DFT results

When a film, in (110) orientation, of ordered AlP0.5As0.5 (about 8 Å thick, with N for the outermost As) is calculated with r²SCAN, the CBM depth below vacuum is 3.8 eV.

We ran r²SCAN on a neutral zirconium vacancy defect (Vac_Zr) (15-fold site) in monoclinic Zr10MnSb5 (C2) (32-atom cell, from the pure elements) and found that its formation enthalpy is 2.2 eV.

We ran SCAN on a neutral titanium-on-nickel antisite defect (Ti_Ni) (site 1 of 4) in monoclinic Ti3MoNi4Si4 (Pm) (24-atom cell, from the pure elements) (remark: doubtful: it includes the strain energy of another functional's geometry) and found that its formation enthalpy is 1.5 eV.

When gallium substituting for antimony (Ga_Sb) in tetragonal YZrSb (I4/mmm) (1 in 10) is calculated with PBEsol, the substitution energy is 1.3 eV.

When the (101) surface of tetragonal Ra2TeH2 (I4/mmm) (8.5 Å film) is calculated with TPSS, the E_vac − E_VBM is 2.7 eV.

We ran r²SCAN on tellurium substituting for arsenic (Te_As) in chalcopyrite zinc silicon arsenide (5% Te) and found that its unit cell dimension a is 5.627 angstrom, its c is 11.03 angstrom, its average distance from the dopant site to its 4 nearest neighbors is 2.646 angstrom and its change in average atomic volume is 1.652 %.

We ran HSE06 on the (100) surface of orthorhombic Sr2Au2Al (Fdd2) (10.8 Å film) and found that its E_vac − EF is 2.9 eV.

We ran r2SCAN+D3(BJ) on monoclinic ordered Sn0.2Ge0.8 (Cm) and found that its electronic density of states near the Fermi level (within about 0.4 eV) is 0.032 states/eV per atom.

We ran r²SCAN on the (10-10) surface of rhombohedral Sc4Ni2ZnGa (R-3m) (6.6 Å film) and found that its surface formation energy is 1.5 J/m².

We ran HSE06 on a neutral strontium vacancy defect (Vac_Sr) in monoclinic Sr2Ag2ZrS5 (C2/m) (30-atom cell) and found that its calculated maximum gap around the Fermi energy is 1.175 eV and its calculated HOMO-LUMO energy gap ΔEHL is 0.211 eV.

When the (101) surface of Ti4CuBi2 (I4/mcm) (8.7 Å film) is calculated with PBEsol, the surface formation energy is 1.6 J/m².

We ran vdW-DF on chlorine substituting for fluorine (Cl_F) (site 1 of 3) in monoclinic MgAu2F8 (C2/m) (1 in 24) (remark: doubtful: it includes the strain energy of another functional's geometry) and found that its substitution energy is 1.7 eV.

When the (10-10) surface of hexagonal Zr3Ir2AuAl3 (P-62m) (6.3 Å film) is calculated with PBEsol, the E_vac − EF is 4.1 eV.

When the (10-10) surface of hexagonal PdAu3 (P63/mmc) (9.8 Å film) is calculated with r²SCAN, the surface formation energy is 1.0 J/m².

We ran r²SCAN on double perovskite Ba2MgTeO6 and found that its unit cell dimension a is 8.138 angstrom.

We ran r²SCAN on a substitutional nickel dopant (Ni_V) in bcc vanadium (1 in 32) and found that its substitution energy is -0.5 eV.

We ran HSE06 on the (100) surface of orthorhombic bismuth oxysulfide (Bi2O2S) (Pnnm) (7.6 Å film) and found that its mean nearest-neighbour distance is 2.254 angstrom, its geometric slab thickness excluding atomic radii is 6.138 angstrom and its separation of the closest pair of atoms is 2.074 angstrom.

When the (100) surface of orthorhombic KAu3Sn3 (Pmmn) (9.3 Å film) is calculated with vdW-DF-C09 (remark: doubtful: the k-mesh, or the interpolation on it, may be too coarse), the electronic density of states near the Fermi level (within about 0.2 eV) is 0.306 states/eV per atom.

We ran rVV10 on a sheet of HfTaSe2Te2 (P2/m) (3 layers) and found that its cleavage energy is 0.5 J/m².

We ran HSE06 on the (11-20) surface of trigonal ordered Cd0.5Hg0.5S (P3m1) (10.4 Å film) and found that its E_vac − E_VBM is 6.3 eV.

In experiments on Tl2HfSe3 (P21/m), the volume is 27.78 Å³/atom (296 K, diffraction). We ran rVV10 on monoclinic Tl2HfSe3 (P21/m) and found that its mean atomic volume is 29 Å³ per atom.

When chlorine substituting for oxygen (Cl_O) (site 1 of 3) in a sheet of SnI2O6F2 (1 in 18) is calculated with HISS, the calculated maximum gap around the Fermi energy is 2.367 eV, the calculated HOMO-LUMO energy gap ΔEHL is 2.367 eV, the net magnetic moment of the simulation cell (spin only) is 1 μ_B and the highest spin magnetic moment among all atomic sites is 0.166 μ_B.

We ran r²SCAN on the (0001) surface of hexagonal Cu3Zn (P63/mmc) (8.4 Å film) and found that its electronic density of states near the Fermi level (within about 0.2 eV) is 0.414 states/eV per atom.

When a neutral Co vacancy in RuCoGaSi (F-43m) (32-atom cell, from the pure elements) is calculated with r²SCAN, the formation enthalpy is 0.6 eV.

We ran r2SCAN+SOC on the (110) surface of cubic Ti2FeIr (Fm-3m) (6.4 Å film) (remark: doubtful: it includes the strain energy of another functional's geometry) and found that its surface formation energy is 2.3 J/m².

We ran LDA on a neutral Cl-on-Ga antisite in GaCl (C2/m) (32-atom cell) and found that its highest spin magnetic moment among all atomic sites is 0.000 μ_B.

When monoclinic La4Co2ZnCd2 (Pm) is calculated with MACE-MPA-0 (machine-learned potential), the mean atomic volume is 25 Å³ per atom.

We ran r²SCAN on the (010) surface of orthorhombic Ti2Mo2CN (Imm2) (8.4 Å film) and found that its E_vac − EF is 3.8 eV.

We ran r²SCAN on ruthenium substituting for iron (Ru_Fe) in Heusler MnFe2Si (1 in 16) (remark: doubtful) and found that its substitution energy is -1.0 eV.

When a neutral nitrogen vacancy defect (Vac_N) (site 2 of 2) in rhombohedral Sc2N (R-3m) (24-atom cell) is calculated with BEEF-vdW, the electronic density of states near the Fermi level (within about 0.4 eV) is 0.948 states/eV per atom.

We ran MS1 on CaMg3Nb2N6 (P1) and found that its mh* (harmonic average over directions) is 0.675 m₀ and its mixing enthalpy with respect to C2/c Ca2NbN3 and C2/c Mg2NbN3 is 38.23 meV per atom.

We ran r²SCAN on the (010) surface of MnFe2Co3 (Cmmm) (12.0 Å film) and found that its electronic density of states near the Fermi level (within about 0.2 eV) is 0.585 states/eV per atom, its spin polarization near the Fermi level is -46.24 % and its highest spin magnetic moment among all atomic sites is 4.030 μ_B.